Computed values

[WC] TaNbC (11-20) surface (P3m1), film 9.3 angstroms in thickness: theoretical Eg = 0.0 eV
[PBE+D3(BJ)] WMo2S4Se2 (Cm) (remark: doubtful): electron effective mass m* = 0.57 m_0
[HSE06@PBE] B1 BaSe: theoretical minimum vertical band gap = 3.039 eV [lab value: smallest direct gap 3.66 eV (NaCl type, single crystal, 2 K, direct gap at X point)]
[WC] cubic TiC (001) surface, film 12.9 angstroms in thickness: work function Φ = 4.6 eV [lab value: work function 3.8 eV ((001) face, experiment quoted from Oshima et al.)]
[r²SCAN+D4] 4H-CdI2, atomically thin sheet, 2-layer: electron effective mass m* = 0.46 m_0
[DFT-PBE] CaF2-type CoSi2 (111) surface, film 9.3 angstroms in thickness: N(E) within ~0.2 eV of EF = 0.679 states/eV per atom
[PET-OMAD-S (machine-learned potential)] ZrTiSiGe (Pm): heat of formation = -0.8 eV atom⁻¹
[PET-OMat-S (machine-learned potential)] TiCrP (10-10) surface (P-62m), film 22.0 angstroms in thickness: surface energy γ = 2.4 J m⁻²
[DFT-PBE] ordered CdSe0.25S0.75 (P-43m): Hill-averaged shear modulus GH = 16.60 GPa, Hill Young's modulus EH = 44.97 GPa, enthalpy of mixing ΔH_mix from the F-43m end members CdS and CdSe = 4.720 meV atom⁻¹
[DFT-PBEsol] ordered Sc0.6In0.4N (100) surface (C2/m), film 9.2 angstroms in thickness: surface energy γ = 2.5 J m⁻²
[DFT-PBEsol] wurtzite Si0.5Ge0.5: heat of formation = 0.0 eV atom⁻¹
[PBE+D3(BJ)] alpha-SnO (P4/nmm), neutral Li interstitial, under -0.75% of biaxial strain in the (001) plane, 32-atom cell: N(E) within ~0.4 eV of EF = 0.067 states/eV per atom
[DFT-PBE] WGeSi, thin (010)-oriented layer, film thickness ca. 8 Å, Miller indices {001} in the underlying tetragonal lattice, C substitution at the outermost Ge positions: N(E) within ~0.2 eV of EF = 0.681 states/eV per atom
[LAK] Nb3AlCN3 (Pmm2) (remark: doubtful: it includes the strain energy of another functional's geometry): heat of formation = -0.9 eV atom⁻¹
[BLYP] CoNiSi4 (P4/mmm), (101) surface, 6.2 Å film (remark: doubtful): N(E) within ~0.2 eV of EF = 0.228 states/eV per atom
[DFT-r2SCAN] ordered Sn0.5Si0.5C (11-20) surface (P63mc), film 8.4 angstroms in thickness (remark: doubtful: it includes the strain energy of another functional's geometry): surface energy γ = 1.9 J m⁻²
[DFT-PBEsol] Ti3S5Se, neutral Ti vacancy (next to 6 S) in a sheet, 27-atom cell, from the pure elements: formation energy E_f = 5.7 eV
[DFT-PBE] CdInAlO4 (Imma): electron effective mass m* = 0.21 m_0
[PET-OMat-S (machine-learned potential)] BaSr2Co3O6 (C2): Hill-averaged shear modulus GH = 28.34 GPa, Hill Young's modulus EH = 76.60 GPa, highest Gamma-point phonon wavenumber of the calculated cell = 564.3 cm^-1, enthalpy of mixing ΔH_mix from the P3121 end members BaCoO2 and SrCoO2 = -0.024 meV atom⁻¹, Poisson's ratio (Hill) = 0.352, vL (polycrystal) = 4.993 km/s
[DFT-r2SCAN] In2AlP2Sb (010) surface (Imm2), film 10.7 angstroms in thickness: surface energy γ = 0.7 J m⁻²
[DFT-PBE] YTe (11-20) surface (P63/mmc), film 10.6 angstroms in thickness: surface energy γ = 0.7 J m⁻²
[SCAN] SnGeC2, sheet: E_vac − E_CBM = 3.0 eV
[HSEsol] HgSO4 (Pmn21), (100) surface, 13.1 Å film: ionization energy = 8.7 eV
[DFT-PBE] NiRu (101) surface (P4/mmm), film 12.7 angstroms in thickness: N(E) within ~0.2 eV of EF = 1.556 states/eV per atom